Computed values

Mn2Ru(CN)6 (manganese(II) hexacyanoruthenate(II)) (P-31m, no. 162) was studied in DFT-r2SCAN, where its magnetic moment equals 0.0 μB/atom.
Within DFT-r2SCAN, Zn2ZrTiN4 (Pc) is found to have a bulk modulus of 185 GPa.
AlYCaSi2 (Pnma, no. 62) was studied in DFT-r2SCAN, where its formation energy equals -0.6 eV/atom.
Within DFT-r2SCAN, BiZn2Sb3(103) surface (P41, no. 76) (remark: may be polar) is found to have a surface energy of 0.4 J/m2.
Experiment gives Bi4Ti3O12 (Fmmm) a volume of 12.97 Å³/atom (diffraction). Bi4Ti3O12 (Aea2) was studied in DFT-HSE06, where its volume equals 13 Å³/atom.
Within DFT-HSE06, Ta2Al2Mg2O9 (P-3c1, no. 165) is found to have a calculated least direct gap of 2.01 eV and a calculated band gap with spin-orbit coupling of 1.84 eV.
Within DFT-PBEsol, MgSi10C10 (P3m1, no. 156) is found to have a calculated least direct gap of 2.93 eV.
Within r2SCAN+U, VCaO2 (R-3m, no. 166) is found to have a largest atomic moment of 2.20 μB, a magnetisation of 0.00 T and a lead of parallel spins over the best other order of -129 meV per magnetic atom.
BeMgSe2 (R3m, no. 160) was studied in r2SCAN+rVV10, where its density equals 3.71 g/cm³ and its cohesive energy equals 3.87 eV/atom.
MgLi2Se2 (R3m, no. 160) was studied in r2SCAN+rVV10, where its shear modulus equals 18 GPa and its Young's modulus equals 48 GPa.
CuPt4La (P-6m2, no. 187) was studied in DFT-r2SCAN, where its volume equals 18 Å³/atom.
Within DFT-r2SCAN, CuAl4 (I4/mmm) is found to have a ratio of the second-greatest to the greatest of the three principal plasma energies of 1, a share of sunlight that a flat surface absorbs of 15 %, a transmittance of daylight through a film 10 nm thick of 8 %, a plasmonic quality −ε1/ε2 at 350 nm of 2.76, a reflectance at 350 nm of 86 % and a contrast of the reflectance between polarisations at 350 nm of 2 points.
Within DFT-r2SCAN, PbTi2GeW2O12 (Pc, no. 7) is found to have a bulk modulus of 119 GPa.
Within DFT-r2SCAN, FeWSi(111) surface (F-43m, no. 216) (ISPIN = 1) (remark: may be polar) is found to have a surface energy of 3.0 J/m2.
Experimentally, AlCl3 (C2/m) has a formation enthalpy of -704.3 kJ/mol (298.15 K, evaluated thermochemical table). AlCl3 (aluminium chloride) (Fddd, no. 70) was studied in DFT-r2SCAN, where its formation energy equals -1.8 eV/atom.
Within DFT-r2SCAN, RaO (radium oxide) (P63/mmc, no. 194) is found to have a density of 8.86 g/cm³, an energy above competing phases of -544 meV/atom and a cohesive energy of 4.68 eV/atom.
AlMnB4 (P6/mmm, no. 191) was studied in DFT-PBEsol, where its phonon-limited resistivity at 300 K along the best direction equals 23.23 μΩ cm, its size of the mean spin polarisation of a current that phonons alone scatter equals 0.00 % and its largest spin polarisation along any direction of a current that phonons alone scatter equals 0.00 %.
CuNi4Ti4ScGe5 (R3m, no. 160) was studied in DFT-HSE06, where its calculated band gap equals 0.5 eV.
Within r2SCAN+rVV10, K8Sr4Hg4BiSb3As4 (Pm) is found to have a volume of 31 Å³/atom.
In2Au2Pd5 (Cmcm, no. 63) was studied in DFT-r2SCAN, where its volume equals 16 Å³/atom.
Within DFT-r2SCAN, CoYGe2 (Cmcm, no. 63) is found to have a phonon-limited resistivity at 300 K along the best direction in r2SCAN of 14.23 μΩ cm, a ratio of the highest to the lowest resistivity by direction in r2SCAN of 4.30, a phonon-limited resistivity at 77 K by Ziman's formula in r2SCAN of 3.48 μΩ cm, a rise of the phonon-limited resistivity with temperature at 300 K in r2SCAN of 0.359 % per K, a Drude lifetime of the electrons at 300 K in r2SCAN of 10.8 fs and a plasma energy in r2SCAN of 4.65 eV.
Within DFT-r2SCAN, RuBeSi (I4mm) is found to have a density of 6.88 g/cm³, an energy above competing phases of 55 meV/atom, a cohesive energy of 5.51 eV/atom and a states at Fermi level of 0.01 per eV per atom.
Within r2SCAN, for the best-conducting or the mean polarisation, Al2Ga3ZnAs6 (P31m, no. 157) (remark: above a zero of ε1 at 0.71 eV that is too damped to count) is found to have an energy of the lowest plasmon for the best-conducting or the mean polarisation of 15.99 eV.
Within a calculation of effective masses (r2SCAN on HSE06's structure, without spin-orbit coupling), Ca2As2O7 (calcium pyroarsenate) (Imma, no. 74) is found to have a distance from the electrons' edge to the other spin's of 0.00 eV, an electrons' distance to the next band at their edge of 3.44 eV, a holes' least distance to the next band, among the states near their edge of 0.16 eV, a hole mass in the lightest direction of 1.41 mₑ, a hole mass in the heaviest direction of 5.69 mₑ and a distance from the holes' edge to the other spin's of 0.00 eV.